{"formula": "LuSbI6", "sg": "C2", "xc": "MACE-MPA-0+D3(BJ) (machine-learned potential)", "remark": "without LO-TO splitting", "highest-frequency Γ mode without LO–TO splitting [1/cm]": 160}
{"formula": "Ba2CaF6", "sg": "Immm", "xc": "GGA-PBEsol", "theoretical direct gap Eg,dir [eV]": 6.729}
{"formula": "Ag2CdVTe4", "sg": "I-42m", "case": "-1% uniaxial strain parallel to [001]", "xc": "r²SCAN", "density of states N(E) averaged over approximately EF ± 0.2 eV [states/eV per atom]": 0.401, "spin polarisation near the Fermi level [%]": 81.93, "maximum atom-resolved spin moment [Bohr magnetons]": 1.622, "elastic strain energy [meV atom⁻¹]": 0.161, "tension-positive uniaxial stress [GPa]": -0.158}
{"formula": "TaNbWMo", "sg": "P4mm", "xc": "HSE", "Debye temperature from elastic constants [K]": 286.1}
{"formula": "SiZr2TiO8", "sg": "Cmm2", "xc": "MACE-MPA-0 (machine-learned potential)", "ΔEf [eV/atom]": -3.1}
{"formula": "CdHgSTe", "sg": "Cm", "case": "+1.2% shear strain between [010] and [001]", "xc": "Stillinger-Weber (force field)", "remark": "without LO-TO splitting", "highest-frequency Γ mode without LO–TO splitting [1/cm]": 344}
{"formula": "Ga2Al2N3P", "sg": "Pmm2", "xc": "MN12-SX", "theoretical direct gap Eg,dir [eV]": 0.863}
{"formula": "Y2HfO3", "sg": "I4/mmm", "xc": "rMS-RPBEl", "mean atomic volume [Å3/atom]": 14}
{"formula": "Sc5AgS8", "sg": "F-43m", "xc": "GGA-PBEsol", "mean atomic volume [Å3/atom]": 21}
{"formula": "NiAl", "sg": "Pmmn", "xc": "HSE", "remark": "without LO-TO splitting", "highest-frequency Γ mode without LO–TO splitting [1/cm]": 354}
{"formula": "CdSn4Se5", "sg": "I4/m", "xc": "GGA-PBEsol", "mean atomic volume [Å3/atom]": 26}
{"formula": "MgGeN2", "sg": "P3m1", "experiment": "MgGeN2 (Pna21): band gap 4.28 eV (film, optical transmittance)", "xc": "PBE0", "theoretical energy band gap [eV]": 2.2}
{"formula": "In2Al4P5Bi", "sg": "P3m1", "xc": "GGA-PBEsol", "mean atomic volume [Å3/atom]": 24}
{"formula": "Mg2SiGeP3Bi", "sg": "P1", "xc": "r2SCAN+SOC", "remark": "doubtful", "conduction-band effective mass [mₑ]": 0.30}
{"formula": "Cu2HgIn2Se3S2", "sg": "Cm", "xc": "r²SCAN", "ΔEf [eV/atom]": -0.5}
{"formula": "MnCoNi4", "sg": "Pmm2", "case": "under 10 GPa pressure", "xc": "HSE", "remark": "doubtful: the cell isn't fully relaxed", "mean atomic volume [Å3/atom]": 11}
{"formula": "Rb4MgP2", "sg": "R-3m", "xc": "HISS", "mean atomic volume [Å3/atom]": 41}
{"formula": "In4N2PSb", "sg": "Cm", "xc": "SevenNet-l3i5 (machine-learned potential)", "K0 [GPa]": 64}
{"formula": "PbZn2CdSe2Te2", "sg": "Cm", "xc": "DFT-LDA", "ΔEf [eV/atom]": -0.4}
{"formula": "ScSbO4", "sg": "Cmmm", "case": "-2% biaxial strain in the (010) plane", "xc": "r²SCAN", "elastic strain energy [meV atom⁻¹]": 19.37, "⟨σ∥⟩ (tension positive) [GPa]": -13.19}
{"formula": "SrPdH2", "sg": "R-3m", "xc": "vdW-DF-cx", "hole effective mass mh* harmonically averaged over directions [mₑ]": 0.345, "Hill shear modulus [GPa]": 13.27, "Young's modulus E in the Hill approximation [GPa]": 35.93, "single-crystal elastic constant C11 [GPa]": 69.60, "single-crystal elastic constant C12 [GPa]": 30.45}
{"formula": "CoB", "sg": "P63/mmc", "xc": "HSE", "density of states N(E) averaged over approximately EF ± 0.2 eV [states/eV per atom]": 0.107}
{"formula": "MnGaGe", "sg": "P4/nmm", "case": "-0.8% uniaxial strain parallel to [100]", "experiment": "unstrained MnGaGe (Cu2Sb type, P4/nmm): ordered moment 1.66 μB (for Mn, M(I) site)", "xc": "HSE", "density of states N(E) averaged over approximately EF ± 0.2 eV [states/eV per atom]": 0.218, "spin polarisation near the Fermi level [%]": 2.57, "maximum atom-resolved spin moment [Bohr magnetons]": 4.009, "elastic strain energy [meV atom⁻¹]": 0.366, "tension-positive uniaxial stress [GPa]": -0.856}
{"formula": "SrLaGe4", "sg": "I-4m2", "xc": "GGA-PBEsol", "lowest zone-center optical phonon frequency (negative if imaginary) [1/cm]": 40.00, "basal-plane resistivity due to electron-phonon scattering at 300 K [μΩ·cm]": 93.96, "ρph(300 K) along c [μΩ·cm]": 77.04, "electron-phonon coupling constant λ": 1.005, "conduction-electron mean free path at 300 K [nm]": 2.623}
{"formula": "GaGePb", "sg": "R-3m", "xc": "MACE-MPA-0 (machine-learned potential)", "ΔEf [eV/atom]": 0.2}
{"formula": "Cs2PbBrI3", "sg": "Immm", "case": "-0.8% (001) biaxial strain", "xc": "r²SCAN", "theoretical energy band gap [eV]": 2.2}
{"formula": "CuCd2GaS4", "sg": "I-4", "xc": "GGA-PBEsol", "hole effective mass mh* harmonically averaged over directions [mₑ]": 0.287, "Hill shear modulus [GPa]": 25.24, "Young's modulus E in the Hill approximation [GPa]": 67.89, "single-crystal elastic constant C11 [GPa]": 94.95, "single-crystal elastic constant C12 [GPa]": 63.70}
{"formula": "La2Sn3SiSb2", "sg": "Fmmm", "xc": "HSE", "mean atomic volume [Å3/atom]": 26}
{"formula": "Cu2HgPbS4", "sg": "I-42m", "case": "at 1 GPa", "xc": "r2SCAN+SOC", "mean atomic volume [Å3/atom]": 22}
{"formula": "ordered Zn0.75Hg0.25S", "sg": "P-43m", "xc": "HSE", "theoretical energy band gap [eV]": 2.3}
{"formula": "CsCdSbCl6", "sg": "P312", "xc": "GGA-PBEsol", "remark": "without LO-TO splitting", "highest-frequency Γ mode without LO–TO splitting [1/cm]": 246}
{"formula": "Mg2Cd3SSe4", "sg": "R3m", "case": "+1.5% biaxial strain in the (0001) plane, other dimensions held", "xc": "vdW-DF2", "elastic strain energy [meV atom⁻¹]": 3.552, "⟨σ∥⟩ (tension positive) [GPa]": 1.365}